Nb5AlSn2 (I4/mcm): theory against experiment

Debye temperature
- calculated, DFT-r2SCAN: 396 K
- calculated, PET-OMat-S (machine-learned potential): 351.2 K
- expt.: 340 K (tetragonal W5Si3-type, ceramic, calorimetric, low-temperature specific heat)

Lattice constant c
- calculated, DFT-r2SCAN: 5.173 Å
- expt.: 5.225 Å (tetragonal W5Si3-type, 300 K, powder XRD)

Lattice constant a
- calculated, DFT-r2SCAN: 10.69 Å
- expt.: 10.638 Å (tetragonal W5Si3-type, 300 K, powder XRD)